Calculated properties

In$_{3}$Al$_{3}$P$_{2}$As$_{4}$ (P3m1, No. 156), +0.75% biaxial strain parallel to (0001) | HSE06 hybrid DFT | cell volume per atom: 24.9 A^3/atom
barium metaniobate (BaNb$_{2}$O$_{6}$) (Pmma, No. 51), -1.6% biaxial strain parallel to (010) | EV93 | calculated band gap: 2.13 eV; vs experimental value: unstrained BaNb2O6 (C2221): band gap = 3.84 eV (powder, diffuse reflectance)
Sc$_{2}$Pd$_{6}$B (Fm-3m, No. 225) | SevenNet-0 (machine-learned potential) | aggregate compressional wave velocity V$_{P}$: 4.649 km/s | aggregate shear-wave velocity V$_{S}$: 1.861 km/s | θ$_{D}$^el: 252.6 K
PdSn$_{3}$ (Cmce, No. 64), +3% biaxial strain parallel to (100) | r2SCAN meta-GGA | cell volume per atom: 23.8 A^3/atom; vs experimental value: unstrained PdSn3 (Cmce): volume = 22.45 Å³/atom (diffraction)